Formula & Space group & Functional & Electronic permittivity by r2SCAN & measured \\
\hline
tetragonal Si2O3(SO4) & No. 92 & DFT (r2SCAN) & 2.12 & - \\
CdB2O4 & P21/c & DFT (r2SCAN) & 3.05 & - \\
Ga2Al4O9 & P-3c1 & DFT (r2SCAN) & 3.35 & - \\
trigonal rubidium aluminum molybdate & No. 164 & DFT (r2SCAN) & 2.87 & - \\
Hg3Ga4Se9 & C2 & DFT (r2SCAN) & 8.03 & - \\
monoclinic NaGe2N3 & No. 8 & DFT (r2SCAN) & 4.76 & - \\
rhombohedral BeCN2 & No. 160 & DFT (r2SCAN) & 3.50 & - \\
α-lithium gallate & No. 166 & DFT (r2SCAN) & 3.46 & LiGaO2 (Pna21): electronic permittivity = 2.931 (along b, ellipsometry) \\
tetragonal NaLiAl2Se4 & No. 82 & DFT (r2SCAN) & 4.40 & - \\
orthorhombic K2SnAs2 & No. 72 & DFT (r2SCAN) & 6.06 & - \\
orthorhombic strontium lutetium oxide & No. 63 & DFT (r2SCAN) & 3.93 & - \\
Ba2InPaO6 & Fm-3m & DFT (r2SCAN) & 4.16 & - \\
double perovskite strontium magnesium molybdate & No. 87 & DFT (r2SCAN) & 4.42 & - \\
kuksite (Pb3Zn3(TeO6)(PO4)2) & - & DFT (r2SCAN) & 3.74 & - \\
orthorhombic MgBe2Se3 & No. 36 & DFT (r2SCAN) & 5.19 & - \\
Au4Br3Cl & Cmm2 & DFT (r2SCAN) & 5.38 & - \\
rhombohedral RbF3 & No. 166 & DFT (r2SCAN) & 1.98 & - \\
triclinic LiGaB2O5 & No. 1 & DFT (r2SCAN) & 2.33 & - \\
tetragonal Li4AgI5 & No. 82 & DFT (r2SCAN) & 3.35 & - \\
tetragonal Sr2SiO3Br2 & No. 87 & DFT (r2SCAN) & 3.13 & - \\
trigonal LiMg4GaO6 & No. 151 & DFT (r2SCAN) & 3.19 & - \\
tetragonal ordered Rb0.5K1.5O & No. 132 & DFT (r2SCAN) & 3.02 & - \\
Pb2YF7 & C2/c & DFT (r2SCAN) & 3.15 & - \\
orthorhombic cadmium diarsenide & No. 33 & DFT (r2SCAN) & 10.51 & CdAs2 (I4122): electronic permittivity = 10 (high-frequency reflectivity) \\
CsLiSO4 & P63 & DFT (r2SCAN) & 2.32 & - \\
monoclinic BaBeP2O7 & No. 5 & DFT (r2SCAN) & 2.69 & - \\
B1 strontium telluride & - & DFT (r2SCAN) & 5.31 & - \\
monoclinic NaLiBa2F6 & No. 14 & DFT (r2SCAN) & 2.39 & - \\
triclinic Li2AuF5 & No. 2 & DFT (r2SCAN) & 2.45 & - \\
orthorhombic RbBi2IF6 & No. 44 & DFT (r2SCAN) & 3.16 & - \\
chalcopyrite LiGaTe2 & I-42d & DFT (r2SCAN) & 6.63 & - \\
Rb3AgC4 & R-3m & DFT (r2SCAN) & 2.78 & - \\